K4Na2AsP (P-6m2) by SevenNet-l3i5 (machine-learned potential) → mean atomic volume 32.1 Å^3/atom
copper aluminium diselenide (P42/m), biaxial ε_∥ = +1.5%, (001) plane by r2SCAN+rVV10 → mean atomic volume 25.7 Å^3/atom; vs experiment: unstrained CuAlSe2 (I-42d): volume 21.54 Å³/atom (diffraction)
BaAuCuZn (R3m) by r2SCAN meta-GGA → resistivity ρ at 300 K 22.7 μΩ·cm
CsK2InCl6 (R3), +1% biaxial strain in the (0001) plane by B3PW91 → computed E_g 5.42 eV
NaNCO (R3m) by WC → mean atomic volume 14.4 Å^3/atom; vs experiment: volume 13.93 Å³/atom (diffraction)
MgCd3S3Se (P3m1), biaxial ε_∥ = +2.4%, (0001) plane by GGA-PBEsol → lowest zone-center optical phonon frequency (negative if imaginary) 33.06 cm-1
CuGa3As2Te2 (P-4m2) by r2SCAN meta-GGA (remark: without LO-TO splitting) → top zone-centre optical mode 258 cm-1
SrPdH4 (Immm), under +1.5% shear between [001] and [100] by GW (G₀W₀@PBEsol) → computed direct gap E_g,dir 3.088 eV
4H-tin(IV) sulfide (P63mc) by r2SCAN+rVV10 → computed E_g 1.56 eV; vs experiment: band gap 2.22 eV (4-layer polytype, optical absorption)
Ta2Nb2AsN3 (Pmm2), biaxial ε_∥ = -1.6%, (001) plane by HSE06 hybrid DFT → mean atomic volume 12.0 Å^3/atom
Zr3S4Te2 (P3m1) by v2-sregTM → density of states N(E) averaged over approximately E_F ± 0.2 eV 0.242 states/eV per atom
MgSbO3 (R-3) by SevenNet-0 (machine-learned potential) → heat of formation -1.85 eV/atom
niobium diphosphide (C2/m), (001) plane strained biaxially by +1%, remaining dimensions unchanged by r2SCAN+D3(BJ) → computed E_g 0.00 eV
CdIn2Se4 (I4/m) by PET-OMAD-S (machine-learned potential) (remark: without LO-TO splitting) → top zone-centre optical mode 232 cm-1
Si5C (P-6m2), -3% uniaxial strain along [1-100] by GFN1-xTB (tight binding) → computed E_g 0.00 eV
AuPS2 (Pm) by rev-vdW-DF2 (remark: without LO-TO splitting) → top zone-centre optical mode 562 cm-1
CuNCO (P21/m) by rev-vdW-DF2 → bulk modulus B_0 14 GPa
Pb2HfZrO6 (P1), 6 GPa by HISS → lowest zone-center optical phonon frequency (negative if imaginary) 33.27 cm-1
SnSiGe2 (P-4m2), biaxial ε_∥ = -0.75%, (001) plane by r2SCAN meta-GGA → lattice strain Δd/d_0 of the (001) planes 0.552 %
RbGaO2 (I-42d) by N12 → electron band mass 0.38 m0
Rb2FCl (R-3m), in the unit cell of Cs2FCl by HSE06+BSE → lowest direct exciton binding energy 1.331 eV, lowest dipole-allowed exciton energy 4.382 eV, n at 589 nm including e–h interaction 1.589
AsSBr (P21/m) by r2SCAN+D3(BJ) (remark: doubtful) → electron band mass 0.39 m0
Zr2N2Te (P63/mmc), 15 GPa by r2SCAN meta-GGA → mean atomic volume 15.3 Å^3/atom
Mg5ZnO6 (P4/mmm) by HSE06 hybrid DFT → computed direct gap E_g,dir 5.535 eV
TaNbMo8 (Cmmm), biaxial ε_∥ = +2%, (001) plane by r2SCAN meta-GGA → lowest zone-center optical phonon frequency (negative if imaginary) 102.3 cm-1
Zr4GaN3 (Pm-3m) by MACE-MPA-0 (machine-learned potential) → mean atomic volume 14.3 Å^3/atom
Y2O2IBr (C2/m) by r2SCAN+D3(BJ) → mean atomic volume 22.3 Å^3/atom
NaAlS2 (I-42d) by GGA-PBEsol → static k value 7.8
HHgCl3 (P-1) by r2SCAN+D4 → mean atomic volume 25.1 Å^3/atom
Au2GeTe3 (Cmc21), on the lattice of Au2SiTe3 by rVV10 → lowest zone-center optical phonon frequency (negative if imaginary) 17.85 cm-1
Ge3C (P-3m1) by DFT-LDA → heat of formation 0.60 eV/atom
Hf2ZrN2 (R3m) by DFT-LDA → density of states N(E) averaged over approximately E_F ± 0.2 eV 0.710 states/eV per atom